1. 4H-ZnS in P6$_3$mc: LDA mean electron effective mass 0.16 m_e; vs measured: ZnS (F-43m): electron mass = 0.2 m_e (infrared cyclotron resonance in pulsed fields)
2. Mg3Zn2S5 in Immm, -1% uniaxial strain along [010]: PBEsol mean electron effective mass 0.29 m_e
3. Ga$_4$Al$_3$As$_7$ in Cm, +2.4% biaxial strain in the (100) plane, other dimensions held: LDA mean electron effective mass 0.05 m_e
4. Rb$_2$PtS$_2$ in Immm, -1.2% uniaxial strain along [100]: r²SCAN mean electron effective mass 0.72 m_e